Simulation summary

According to DFT-PBEsol, D022 VPd3 (I4/mmm) (+1% biaxial strain in the (001) plane) has a volume per atom of 14.1 A^3/atom. When unstrained VPd3 (I4/mmm) is measured, the volume is 14.34 Å³/atom (diffraction).

At the DFT-r2SCAN level, ordered K0.5Na0.5LiSe (P4mm) shows a median energy of optical transitions of 6.584 eV.

At the HSE12s level, PdCoIn2 (Fm-3m) shows a volume per atom of 17.3 A^3/atom.

At the r²SCAN+rVV10 level, SnSc4Te7 (tin scandium telluride) (P-3m1) shows a lowest optical phonon frequency at Γ (imaginary shown as negative) of 15.60 1/cm.

At the PET-OMAD-S (machine-learned potential) level, BaPtZnIn (R3m) shows a C44 of 10.90 GPa, a ν_VRH of 0.371, a longitudinal wave velocity of the polycrystalline aggregate of 2.922 km/s, a transverse wave speed c_T in a polycrystalline solid of 1.322 km/s and an elastic-constant Debye temperature T_D of 150.3 K.

At the SCAN level, intermetallic TiPdAu (I4mm) shows a DOS within ~0.2 eV of E_F of 0.423 states/eV per atom and an average Fermi velocity of 4.307 10⁵ m/s.

According to HSE12, VFeF6 (vanadium iron fluoride) (R-3) (ε_biax = -1% in the (0001) plane) has a volume per atom of 13.2 A^3/atom.

According to MACE-MPA-0 (machine-learned potential), Cs2PdH6 (cesium palladium hydride) (Fm-3m) has a formation energy per atom of -0.29 eV atom⁻¹.

At the DFT-PBEsol level, Mg2HgZn2Se5 (R3m) shows a lowest optical phonon frequency at Γ (imaginary shown as negative) of 20.43 1/cm.

At the DFT-PBEsol level, ScSb2O4Cl (P4/mmm) shows a C13 of 37.90 GPa, a C33 of 105.5 GPa, a C44 of 33.87 GPa, a ν_VRH of 0.263, a longitudinal wave velocity of the polycrystalline aggregate of 5.372 km/s and a transverse wave speed c_T in a polycrystalline solid of 3.048 km/s.

At the SevenNet-l3i5 (machine-learned potential) level, intermetallic Ni2Ag3 (R-3m) shows a formation energy per atom of 0.25 eV atom⁻¹.

At the DFT-PBEsol level, ScGaAlN3 (scandium gallium aluminum nitride) (P6_3mc) shows a direction-averaged n(0) of 2.434 and a Δn (n_e − n_o) of -0.014.